Computed values

Compound; Space group; lab value; Method; Remark; Computed electronic band gap [eV]
Ag1 O3 V1; Cmcm; -; DFT-HSE06; -; 3.18
I12 Mg7 Te1; R3̄; -; DFT-HSE06; -; 3.40
F32 Ge7 Tc1 Ti4; P1; -; r²SCAN+U+rVV10; -; 1.78
La23 O48 Ru1; Pm; -; DFT-HSE06; -; 2.89
Sr2PtO3; Imm2; -; DFT-HSE06; -; 2.41
Ca1 O7 Pd3; R3̄; -; DFT-HSE06; -; 2.65
Co3Ga3Ge; R-3m; -; DFT-r2SCAN; -; 0.00
B1 Ca1 Cl1 N2 Sr1; Pnma; -; DFT-HSE06; -; 4.41
Te3 Y2; Ia3̄; -; DFT-HSE06; -; 1.84
Ge1 Ni4 Si3; Pm; -; DFT-r2SCAN; -; 0.00
Ca3 Pd2 Rh1 Sr3; Pnma; -; DFT-r2SCAN; -; 0.00
Ge1 O2; C2/c; Ge1 O2 (amorphous): optical gap 5.6 eV (absorption edge, fused glass); DFT-HSE06; -; 5.18
Na2 O7 W2; P2₁/c; -; DFT-r2SCAN; -; 2.68
Hg1 Mg3 Se4; Pmn2₁; -; QSGW; -; 3.73
Be1 O3 Sr1 Zn1; Cc; -; DFT-HSE06; -; 4.88
K2 Te6 Zn5; P4̄m2; -; DFT-HSE06; -; 1.90
F1 La6 N1 Nd2 O10; P2/m; -; DFT-r2SCAN; 4f levels left out; 2.59
Ba1 Te2; I4/mcm; -; DFT-HSE06; -; 1.11
MgCd3S4; P-43m; -; DD-RSH-CAM with spin-orbit coupling; -; 3.36
BaIn2SiSe2S4; P31; -; evGW0; -; 3.59
Fe1 Ni1 Sb6; Pn3̄; Fe1 Ni1 Sb6 (alloy, Im-3): band gap 0.16 eV (approximate); r²SCANh; -; 0.25
In4 Mo3 Pd25; Fm3̄m; -; DFT-r2SCAN; -; 0.00
Bi1 La7 O12; R3̄; -; DFT-HSE06; -; 4.00
Cd2Al2Te5; C2; -; G0W0 with spin-orbit coupling; -; 2.44